Simulation summary

formula, symmetry, system, experiment, functional, result
HfTiWSn, #99, -, -, PBEsol, Debye temperature derived from elastic moduli 284.5 K
Hf2TaS3Te3, #156, -, -, r2SCAN+rVV10, volume 25.1 Å3/atom
SrLaZnNbO6, P1, on the lattice of BaLaZnNbO6, -, HSE06, lowest optical phonon frequency at Γ (imaginary shown as negative) 40.30 1/cm
In3Ga2As4Sb, #160, -, -, PBEsol, ΔEf -0.16 eV per atom
InGa3P2As2, P-4m2, -, -, HSE12, calculated band gap 1.79 eV
Sn2P2Te5, #164, -, -, r2SCAN+rVV10, lowest optical phonon frequency at Γ (imaginary shown as negative) -101.8 1/cm
Fr2MoOBr5, I4mm, -, -, HISS, Debye temperature derived from elastic moduli 98.39 K
CdAlInGeSbAs3, #1, -, -, r²SCAN, ΔEf -0.26 eV per atom
Rb2NaRhI6, P-3m1, -, -, PBEsol, bulk elastic modulus 8 GPa
SnGeSiO6, #149, -1.5% equibiaxial strain in (0001), -, optB88-vdW, volume 9.8 Å3/atom
K2CdSnS4, I-42m, -, -, HSE06, calculated smallest direct gap 3.233 eV
ScCuMnGe2, #119, -, -, PBEsol+DMFT, largest screened d-shell local moment in the paramagnetic phase 2.656 Bohr magnetons; largest instantaneous d-shell moment m_inst 3.014 Bohr magnetons
RuW3CN3, #38, -, -, PBEsol, ΔEf -0.13 eV per atom
CsRb2NbSe3Te, #8, -, -, r²SCAN, CBM effective mass 1.31 m₀
CaAgP, #194, -, CaAgP (P-62m): volume 19.93 Å³/atom (diffraction), r²SCAN, volume 20.9 Å3/atom
CsLiCdS2, #156, -, -, RS-DDH, calculated band gap 3.04 eV